Calculated properties

BEEF-vdW gives Cs2CrF2I4 (I4/mmm) an electronic density of states near the Fermi level (within about 0.2 eV) of 1.087 states/eV per atom, a spin polarization near the Fermi level of 65.19 % and a maximum local spin moment of 2.558 Bohr magnetons.
CHGNet 0.3.0 (machine-learned potential) predicts that AgGe2Te3 (C2/c) (+1% biaxial strain in the (010) plane) has an atomic volume of 26.7 Å³ per atom.
LDA gives tetragonal Mo4Ag (I4/m, tetragonal) an electronic density of states near the Fermi level (within about 0.2 eV) of 0.901 states/eV per atom.
PBEsol predicts that corundum-type indium sesquioxide has an atomic volume of 12.8 Å³ per atom. In the lab, it shows a volume of 12.61 Å³/atom (diffraction).
r2SCAN+D3(BJ) predicts that monoclinic Zn4SbP3Br4 (Cm, monoclinic) has a m_h* (harmonic average over directions) of 0.400 m0.
r2SCAN gives CoGe2 (C2/m) (+3% biaxial strain in the (001) plane) an atomic volume of 14.7 Å³ per atom.
optB88-vdW gives Hf2Ta2SSe7 (P3m1) an electronic density of states near the Fermi level (within about 0.4 eV) of 0.368 states/eV per atom.
PET-OMAD-S (machine-learned potential) gives trigonal NbMoCdC (P-3m1, trigonal) a modulus of rigidity (Hill average) of 69.40 GPa, a Young's modulus E in the Hill approximation of 179.3 GPa, a second-order elastic constant C11 of 248.3 GPa, a second-order elastic constant C12 of 100.6 GPa, a second-order elastic constant C13 of 95.72 GPa and a second-order elastic constant C33 of 214.3 GPa.
optB88-vdW gives monoclinic Li2CdGeSe3Te (Cm, monoclinic) (remark: doubtful: it includes the strain energy of another functional's geometry) a formation energy of -0.71 eV per atom.
HSE06 gives PdPt3Si4 (P-1) (-1.5% uniaxial strain along [100]) an electronic density of states near the Fermi level (within about 0.4 eV) of 0.197 states/eV per atom, an elastic strain energy of 2.392 meV per atom and a uniaxial stress (+ tensile, − compressive) of -3.314 GPa.
rVV10 gives tetragonal carbon diselenide (P4_2/mnm, tetragonal) (external pressure of 4 GPa) an atomic volume of 23.2 Å³ per atom.
r2SCAN-L gives orthorhombic Sc3S (Cmcm, orthorhombic) (uniaxial [010] strain of -1.5%) an electronic density of states near the Fermi level (within about 0.2 eV) of 0.973 states/eV per atom.
GW (G₀W₀@PBEsol) gives monoclinic auric chloride (P2_1/c, monoclinic) (external pressure of 2 GPa) a theoretical band gap of 2.54 eV.
r2SCAN predicts that tetragonal pentaniobium trisilicide (I4/mcm, tetragonal) (-3.6% biaxial (110) strain at constant perpendicular cell length) has a nearest-neighbor distance averaged over all atoms of 2.506 Å, a d_min(Nb–first shell) of 2.516 Å and a longest Nb–X distance (X = first-shell neighbor) of 3.146 Å.
r2SCAN predicts that trigonal Ba3SrNb2O9 (P-3m1, trigonal) (uniaxial [11-20] strain of +2.4%) has a theoretical minimum vertical band gap of 3.407 eV.
MACE-MPA-0 (machine-learned potential) predicts that Zr4Mn2Ir4NiPtAl4 (I-42m) (remark: without LO-TO splitting) has a highest phonon wavenumber at q = 0 (without LO–TO splitting) of 306 cm-1.